First-principles data

Within HSE06, a two-dimensional crystal of MoSeTe (remark: doubtful) is found to have an electron affinity of 4.1 eV.

Within r2SCAN+D3(BJ), monoclinic ordered Sb₂S₁.₅Te₁.₅ [C2/m] (remark: doubtful: it includes the strain energy of another functional's geometry) is found to have a formation energy of -0.2 eV/atom.

orthorhombic ordered Ge₀.₅Si₀.₅O₂ [Fmmm] was studied in PBE (remark: doubtful: it includes the strain energy of another functional's geometry), where its formation energy equals -2.1 eV/atom.

trigonal Hg₄Zn₄S₃Te₅ [P3m1] (+2.4% uniaxial strain along [1-100]) was studied in PET-MAD-S 1.6+D3(BJ) (machine-learned potential), where its energy relative to the unstrained cell equals 2.234 meV/atom and its uniaxial stress, positive in tension equals 1.035 GPa.

triclinic CuWO₄ [P1̄] was studied in mBJ, where its largest spin moment on one atom equals 0.811 μB. Experimentally, it has an ordered moment of 0.67 μB (triclinic cuproscheelite, for Cu).

Within rev-vdW-DF2, a sheet of SnGeSeTe (+1.6% uniaxial strain along a shortest lattice vector) is found to have a lattice constant a of 4.281 Å, a lattice constant b of 4.502 Å, a mean distance to the nearest neighbour of 2.730 Å, a height between the outermost atoms of 8.670 Å, a shortest distance from Sn to its first shell of neighbours of 2.726 Å and a longest distance from Sn to its first shell of neighbours of 3.216 Å.

Within PBEsol, monoclinic ReTcB₄ [C2/m] (+0.75% biaxial strain in the (001) plane) is found to have a longest distance from Re to its first shell of neighbours of 2.261 Å and a strain normal to the (001) plane of -0.361 %.

Ga2AlAsSb2 [P3m1] was studied in PBEsol (remark: without LO-TO splitting), where its highest zone-center phonon equals 352 cm-1.

RuIr [P-6m2] was studied in LDA, where its volume equals 13 Å³/atom.

Within rev-vdW-DF2, monoclinic SnZnO₂ [Cm] is found to have a mean distance from the Zn site to its 2 nearest neighbours of 1.947 Å.

Within LDA, orthorhombic LaPb₂NbO₆ [Pmm2] is found to have an electron effective mass of 0.40 m_e.

Within PBE0@PBE, a two-dimensional crystal of BiOI (+3% uniaxial strain along a shortest lattice vector) is found to have a calculated band gap of 3.0 eV.

trigonal TaSi₅C₆ [P31m] was studied in PET-OMat-S (machine-learned potential) (remark: without LO-TO splitting), where its highest zone-center phonon equals 809 cm-1.

Within PBEsol, In4AlP5 [R3m] is found to have an electron effective mass of 0.08 m_e.

Within PBE, a sheet of Sn2ZrTiS8 is found to have an ionization potential of 6.5 eV.

orthorhombic ZrSi₂O₆ [C222] (on the lattice of GeSi2O6) was studied in PBE, where its hole mass (harmonic mean over directions) equals 2.378 m_e.